Within r2SCAN+SOC, tetragonal MnPdCuGe₂ (I4̄m2) is found to have a calculated E_gap of 0.00 eV.
Within r2SCAN, C54 TiGe2 (Fddd) (-2% biaxial strain in the (100) plane) is found to have a unit cell dimension a of 5.090 Å, a b of 8.453 Å, a lattice parameter c of 8.557 Å, a theoretical density of 6.969 g/cc, a mean nearest-neighbour (NN) spacing of 2.580 Å and a min. Ti–1NN distance of 2.580 Å. Experimentally, TiGe2 (Fddd) has a = 8.611, b = 5.031, c = 8.789 Å (powder XRD, on the paper's own axes). Experimentally, unstrained TiGe2 (TiSi2 type, Fddd) has a density of 6.69 g/cm³ (X-ray).
orthorhombic FrCs₃I₄ (Cmmm) was studied in DD-RSH-CAM, where its calculated E_gap equals 6.50 eV.
Within SevenNet-l3i5 (machine-learned potential), cubic MnAl₁₂ (Im3̄) is found to have a ΔE_f of -0.12 eV/atom.
rhombohedral Ba₄N₂HI (R3̄m) (uniaxial strain ∥ [0001]: +2.25%) was studied in r2SCAN, where its mean lateral strain ε_lat equals -0.477 %.
Within r2SCAN, triclinic CaLaZnNbO₆ (P1) is found to have a static k value of 61.2.
Within PET-OMat-S+D3(BJ) (machine-learned potential), Sn3Si2Ge (Imm2) (-1.5% biaxial strain in the (001) plane) is found to have a lowest zone-center optical phonon frequency (negative if imaginary) of 55.93 cm-1.
Within PET-OMat-S (machine-learned potential), tetragonal MoNi₄ (I4/m) is found to have a lowest zone-center optical phonon frequency (negative if imaginary) of 194.5 cm-1.
Within PET-OMAD-S (machine-learned potential), sphalerite (ZnS) is found to have a mean phonon thermal conductivity κ_ph at a temperature of 300 K of 45.95 W m-1 K-1 and a direction-averaged lattice contribution to the thermal conductivity at 300 K with every element isotopically pure of 53.91 W m-1 K-1. Measurements on ZnS (F-43m) find a thermal conductivity of 26.6 W/(m K) (sphalerite, single crystal, 273 K).
Cd2HgSe3 (Cc) was studied in MACE-MPA-0 (machine-learned potential), where its lowest zone-center optical phonon frequency (negative if imaginary) equals 25.55 cm-1.
Within WC, hexagonal Ti₃Rh₃Ni₂B (P6̄2m) is found to have an average DOS within approximately ±0.4 eV of the Fermi level of 0.525 states/eV per atom.
Within PBEsol, orthorhombic TaCoSi (Cmcm) is found to have a K_0 of 250 GPa.
CdPb2I6 (C2/m) was studied in LDA, where its hole effective mass (harmonic mean over directions) equals 0.836 mₑ.
tetragonal Zr₄CuZn (P4/mmm) (using the Ti₄CuZn cell parameters) was studied in OFR2, where its average DOS within approximately ±0.2 eV of the Fermi level equals 0.776 states/eV per atom.
rhombohedral In₃GaSe₃S (R3m) was studied in rVV10, where its arithmetic mean of the Voigt and Reuss shear moduli equals 14.77 GPa, its Young's modulus (Voigt–Reuss–Hill average) equals 37.99 GPa, its c11 equals 67.24 GPa, its c12 equals 21.56 GPa, its c13 equals 15.51 GPa and its c33 equals 38.18 GPa.
Within HSE06@PBE, cubic Ca₃NSb (Pm3̄m) (1.5 GPa) is found to have a calculated E_gap of 1.29 eV.